Within r2SCAN meta-GGA, LiAuO2 in C2/c is found to have a calculated lowest direct bandgap of 1.657 eV.

ordered Mg0.5Zn0.5O in P3m1 was studied in HSE06@PBE, where its calculated lowest direct bandgap equals 3.583 eV. Measurements on Mg0.5Zn0.5O (alloy, P63mc) find a band gap of 4.5 eV (film).

ideal beta-cristobalite GeO2 was studied in HSE06@PBE, where its calculated lowest direct bandgap equals 4.758 eV. As measured, GeO2 (rutile, P42/mnm) has a band gap of 4.68 eV.

AlB2N3 in P63/mmc (at 6 GPa) was studied in PBEsol+D3(BJ), where its calculated lowest direct bandgap equals 1.759 eV.

Within HSE06 hybrid DFT, LaScTa2S8 in Cm is found to have a calculated lowest direct bandgap of 1.694 eV.

Within HSE06+D3(BJ), AlN is found to have a calculated lowest direct bandgap of 5.536 eV. Measurements on it find a band gap of 6.2 eV (adamantine, 300 K).

monoclinic wolframite ScNbO4 ((001)-plane biaxial strain: +2%, cell clamped out of plane) was studied in HSEsol, where its calculated lowest direct bandgap equals 4.893 eV. In the lab, unstrained ScNbO4 (monoclinic wolframite-type, P2/c) shows a band gap of 4.8 eV (powder, UV-vis diffuse reflectance).

Within DFT (PBEsol), YAl3N4 in P3m1 (in the unit cell of ScAl3N4) is found to have a calculated lowest direct bandgap of 2.571 eV.

Cs2Ni3P2I2 in Fmm2 was studied in WC, where its calculated lowest direct bandgap equals 1.382 eV.

Ti3SiO8 in Pm was studied in HSE06 hybrid DFT, where its calculated lowest direct bandgap equals 4.569 eV.

Within HSE06@PBE, a 2D form of InSbSeTe2 (remark: doubtful: the step to a band edge, which was taken from another method's bands, may not hold here) is found to have a calculated lowest direct bandgap of 0.458 eV.

In3P2As in P3m1 (+1% (0001) biaxial strain) was studied in PBE0, where its calculated lowest direct bandgap equals 1.814 eV.

A 2D form of ordered Hf0.5Ti0.5STe0.25Se0.75 (uniaxially strained by +1.5% along a shortest lattice vector) was studied in HSE06 hybrid DFT, where its calculated lowest direct bandgap equals 0.728 eV.

Na3AsP2H18 in P-3m1 (+1.5% (10-10) biaxial strain) was studied in HSE06 hybrid DFT, where its calculated lowest direct bandgap equals 1.457 eV.

Within HSE06@PBE, ordered In0.5Ga0.5N in R-3m is found to have a calculated lowest direct bandgap of 1.472 eV. In the lab, In0.5Ga0.5N (alloy, wurtzite, P63mc) shows a band gap of 1.75 eV (film, 295 K, optical absorption).

SnSi5Ge6 in C2 ((010)-plane biaxial strain: +2%, cell clamped out of plane) was studied in HSE06@PBE, where its calculated lowest direct bandgap equals 1.083 eV.

Ag2PbSnSe4 in I-4 (sheared by +1.12% between the [110] and [001] axes) was studied in PBE+D3(BJ), where its calculated lowest direct bandgap equals 1.024 eV.

Within HSE06@PBE, HfGe3Si2N8 in Pm is found to have a calculated lowest direct bandgap of 3.594 eV.

Within r2SCAN meta-GGA, cubic RbPbI3 is found to have a calculated lowest direct bandgap of 1.736 eV.

Within HSE06@PBE, ordered Na0.5Li0.5Ta0.5Nb0.5O3 in C2 (uniaxial strain ε = -1% along [001]) is found to have a calculated lowest direct bandgap of 5.934 eV.

Within r2SCAN meta-GGA, ordered In0.5Ga0.25Al0.25Sb in Fmm2 (+1.5% (001) biaxial strain) (remark: doubtful: the gap is so narrow that the bands may be crossed or inverted) is found to have a calculated lowest direct bandgap of 0.075 eV.

Within r2SCAN meta-GGA, LaTiNO2 in Pmma is found to have a calculated lowest direct bandgap of 1.081 eV.

ordered MoSe0.75Te1.25 in P3m1 was studied in HSE06@PBE, where its calculated lowest direct bandgap equals 1.268 eV.

Within HSE06 hybrid DFT, rhombohedral LaGaO3 in R-3c is found to have a calculated lowest direct bandgap of 5.165 eV. Experiment gives LaGaO3 (orthorhombic perovskite, Pnma) a band gap of 4.4 eV.